compound; space group; case; theory; remark; result; observed
AlScLa2O6; P4/mmm, tetragonal; -; GW (G0W0@PBE); -; calculated bandgap energy 4.0 eV; -
Ti2CaGeO6; Fm-3m, cubic; -; PBEsol; -; average volume per atom 11 A^3/atom; -
alpha-AgSbS2; C2/c; +0.75% uniaxial strain along [001]; PBE; -; average volume per atom 25 A^3/atom; unstrained AgSbS2 (C2/c): volume 23.17 Å³/atom (diffraction)
RuNi; R-3m, rhombohedral; -; PET-OMat-S (machine-learned potential); -; average volume per atom 12 A^3/atom; -
Mg2CdZnS4; Pm; -; LDA; doubtful: it includes the strain energy of another functional's geometry; formation energy per atom -1.1 eV atom⁻¹; -
W2SSe2Te; P3m1, trigonal; P3m1 order with 9% unlike pairs; r²SCAN+D3(BJ); -; "cell length a 3.319 Å; cell parameter along the c axis 13.16 Å; density 9.069 g/cm^3; mean NN distance 2.526 Å"; -
TlCuLi2As2; R3m, rhombohedral; at 10 GPa; vdW-DF-cx; -; average volume per atom 17 A^3/atom; -
ZnCd2Te3; Imm2, orthorhombic; -; PBEsol; -; "cell length a 4.478 Å; b lattice parameter 13.46 Å; cell parameter along the c axis 6.367 Å; density 5.823 g/cm^3; mean NN distance 2.691 Å"; -
alpha-GeTe; -; -; r²SCAN+rVV10; -; formation energy per atom 0.0 eV atom⁻¹; formation enthalpy -33.5 kJ/mol
NiWO4; P2/c; -1% biaxial strain in the (100) plane; PBEsol; -; "maximum local spin moment 1.502 Bohr magnetons; strain energy 2.015 meV atom⁻¹; avg. in-plane stress (+ = tension) -2.867 GPa"; NiWO4 (P2/c): ordered moment 2.25 μB (for Ni, by neutron diffraction, on a single crystal)
NbTaK2O6; Fm-3m, cubic; -; PBEsol; -; "cell length a 7.976 Å; density 5.864 g/cm^3; mean NN distance 2.158 Å"; -
TiPt3Si4; Pm; -; PET-MAD-S 1.6 (machine-learned potential); -; lowest ω_opt(Γ) (< 0 if imaginary) 55.27 1/cm; -
ZnMg3Si2O8; R-3m, rhombohedral; -; PBEsol+D3(BJ); -; formation energy per atom -2.7 eV atom⁻¹; -
CoScLiH5; P4/nmm, tetragonal; -3% biaxial strain in the (001) plane; PBE; -; calculated bandgap energy 0.3 eV; -
W5VRb2O18; Cmmm, orthorhombic; -; r2SCAN; -; maximum local spin moment 0.740 Bohr magnetons; -
CoMg3F8; Cmmm, orthorhombic; -1% biaxial strain in the (100) plane; PBEsol; -; "maximum local spin moment 2.682 Bohr magnetons; strain energy 2.289 meV atom⁻¹; avg. in-plane stress (+ = tension) -2.729 GPa"; -
NiRhRu; P3m1, trigonal; -; PBE; -; "D(E) averaged from about 0.2 eV below to about 0.2 eV above E_F 1.503 states/eV per atom; Fermi-surface average of v_F 3.389 10⁵ m/s; spin polarization near the Fermi level -7.31 %; polarization-averaged intraband plasma energy 6.890 eV; Drude ħω_p (ab-plane component) 7.248 eV; c-axis Drude plasma frequency 6.111 eV"; -
GeBiSbTe4; C2/m; -2% biaxial strain in the (001) plane; PET-OMat-S (machine-learned potential); -; "strain energy 3.402 meV atom⁻¹; avg. in-plane stress (+ = tension) -0.817 GPa"; -
FeTi4S8; C2/m, monoclinic; at 10 GPa; LAK; -; D(E) averaged from about 0.4 eV below to about 0.4 eV above E_F 0.387 states/eV per atom; -
K2NiF4; I4/mmm; -; AM05; -; maximum local spin moment 1.681 Bohr magnetons; ordered moment 2 μB (K2NiF4 type, for Ni)
TiPbO3; R32, rhombohedral; -; PBE; -; average volume per atom 14 A^3/atom; TiPbO3 (P4mm): volume 12.62 Å³/atom (298 K, diffraction)
RuAl; Pm-3m; on the lattice of NiAl; PBEsol; doubtful; Fermi-surface average of v_F 6.470 10⁵ m/s; -
Al2MgH8; -; 2D slab, +0.5% biaxial strain in its plane; r2SCAN; -; CBM depth below vacuum 2.8 eV; -
Mo2S3Se; -; 2D slab; r2SCAN; -; calculated bandgap energy 1.6 eV; -
Pd2LaAs2; I4/mmm, tetragonal; -; PBE; -; "cell length a 4.345 Å; cell parameter along the c axis 10.54 Å; density 8.373 g/cm^3; mean NN distance 2.709 Å"; -
β-HGaO2; Pmn21; -; LDA; doubtful: it includes the strain energy of another functional's geometry; formation energy per atom -1.9 eV atom⁻¹; HGaO2 (Pnma): formation enthalpy -705.1 kJ/mol (powder, from solubility measurements and heat-capacity entropy)
GeSi3; P-6m2, hexagonal; -0.75% biaxial strain in the (11-20) plane; PBEsol; -; "cell length a 3.853 Å; cell parameter along the c axis 12.69 Å; density 3.175 g/cm^3; mean NN distance 2.357 Å; minimum distance from Si to its nearest neighbors 2.346 Å; first-shell Si bond distance (max.) 2.404 Å"; -
cubic Laves phase LuAl2; Fd-3m; on the lattice of ScAl2; SCAN; -; D(E) averaged from about 0.2 eV below to about 0.2 eV above E_F 0.572 states/eV per atom; -
GeSi3C6; Cm, monoclinic; +2.4% biaxial strain in the (010) plane; PBE; -; average volume per atom 10 A^3/atom; -
GaIn2YAs4; Pmm2, orthorhombic; -; PBE; -; "density 6.149 g/cm^3; mean NN distance 2.803 Å; cell length a 4.051 Å; b lattice parameter 5.696 Å; cell parameter along the c axis 8.051 Å; average distance from the As site to its 6 nearest neighbors 2.862 Å"; -
Ti3HfSi3Ge; Pm, monoclinic; -; PBE; -; "cell length a 5.105 Å; b lattice parameter 3.709 Å; cell parameter along the c axis 6.691 Å; density 6.277 g/cm^3; mean NN distance 2.538 Å; β (conventional cell) 90.50 deg"; -
SiGe; P63mc, hexagonal; -4.5% biaxial strain in the (0001) plane; PBE; -; lowest ω_opt(Γ) (< 0 if imaginary) 50.12 1/cm; -